Calculated properties

When Mg₂NiF₆ in P4₂/mnm, No. 136 (at 300 K) is calculated with r2SCAN+U, the lattice thermal conductivity is 14 W/(m K), the isotopically pure lattice thermal conductivity is 15 W/(m K), the lattice thermal conductivity in 100 nm grains is 10 W/(m K), the lattice thermal diffusivity is 4.6 mm²/s, the isochoric heat capacity is 3.09 MJ/(m³ K) and the heat capacity weighted anharmonic linewidth percent of frequency is 1.3.
We ran r2SCAN on paracelsian-type SrGa₂Si₂O₈ (at 300 K) and found that its lattice thermal conductivity (a) is 3.0 W/(m K), its lattice thermal conductivity (b) is 2.6 W/(m K) and its lattice thermal conductivity (c) is 3.5 W/(m K).
When NbO2 (I41/a) is measured, the thermal conductivity is 2.9 W/(m K) (film, 52 nm, along c, 295 K, time-domain thermoreflectance). When NbO₂ (niobium dioxide) in C2, No. 5 (at 300 K) is calculated with r2SCAN (remark: metallic, and in good metals electrons carry most of the heat; the lattice part leaves out scattering by electrons, so may be too high), the lattice thermal conductivity is 6.1 W/(m K), the isotopically pure lattice thermal conductivity is 6.1 W/(m K), the lattice thermal conductivity in 100 nm grains is 4.1 W/(m K), the lattice thermal diffusivity is 2.5 mm²/s, the isochoric heat capacity is 2.47 MJ/(m³ K) and the heat capacity weighted anharmonic linewidth percent of frequency is 1.9.
We ran r2SCAN+U on MgNiP₂O₇ in P1̄, No. 2 (at 300 K) and found that its lattice thermal conductivity (a) is 5.1 W/(m K), its lattice thermal conductivity (b) is 6.0 W/(m K) and its lattice thermal conductivity (c) is 6.1 W/(m K).
When Sr₃CaSn₄O₁₂ in Pm, No. 6 (at 300 K) is calculated with r2SCAN, the lattice thermal conductivity (a) is 4.6 W/(m K), the lattice thermal conductivity (b) is 4.4 W/(m K) and the lattice thermal conductivity (c) is 4.5 W/(m K).
When MnZr₄(PO₄)₆ in R3̄, No. 148 (at 300 K) is calculated with r2SCAN+U, the lattice thermal conductivity is 1.6 W/(m K), the isotopically pure lattice thermal conductivity is 1.6 W/(m K), the lattice thermal conductivity in 100 nm grains is 1.4 W/(m K), the lattice thermal diffusivity is 0.86 mm²/s, the isochoric heat capacity is 1.91 MJ/(m³ K) and the heat capacity weighted anharmonic linewidth percent of frequency is 4.1.
When InAlMoO₆ in P4₂nm, No. 102 (at 600 K) is calculated with r2SCAN, the lattice thermal conductivity is 4.0 W/(m K), the isotopically pure lattice thermal conductivity is 4.0 W/(m K), the lattice thermal conductivity in 100 nm grains is 3.4 W/(m K), the lattice thermal diffusivity is 1.1 mm²/s, the isochoric heat capacity is 3.48 MJ/(m³ K) and the heat capacity weighted anharmonic linewidth percent of frequency is 4.9.
When ZnPdTeO₆ in P3̄1c, No. 163 (at 300 K) is calculated with r2SCAN, the lattice thermal conductivity (a) is 11 W/(m K), the lattice thermal conductivity (b) is 11 W/(m K) and the lattice thermal conductivity (c) is 5.4 W/(m K).
We ran r2SCAN on Pr₂O₂S (praseodymium oxysulfide) in P3̄m1, No. 164 (at 300 K) and found that its lattice thermal conductivity (a) is 16 W/(m K), its lattice thermal conductivity (b) is 16 W/(m K) and its lattice thermal conductivity (c) is 11 W/(m K).
We ran r2SCAN on CuRuF₆ in P1̄, No. 2 (at 600 K) and found that its lattice thermal conductivity (a) is 2.9 W/(m K), its lattice thermal conductivity (b) is 2.2 W/(m K) and its lattice thermal conductivity (c) is 3.9 W/(m K).
When AuAl₅S₈ in F4̄3m, No. 216 (at 300 K) is calculated with r2SCAN, the lattice thermal conductivity is 2.1 W/(m K), the isotopically pure lattice thermal conductivity is 2.1 W/(m K), the lattice thermal conductivity in 100 nm grains is 1.9 W/(m K), the lattice thermal diffusivity is 1.1 mm²/s, the isochoric heat capacity is 1.94 MJ/(m³ K) and the heat capacity weighted anharmonic linewidth percent of frequency is 2.7.
We ran r2SCAN on Ba₃MgGe₂ in Ibam, No. 72 (at 300 K) and found that its lattice thermal conductivity (a) is 1.2 W/(m K), its lattice thermal conductivity (b) is 1.1 W/(m K) and its lattice thermal conductivity (c) is 1.2 W/(m K).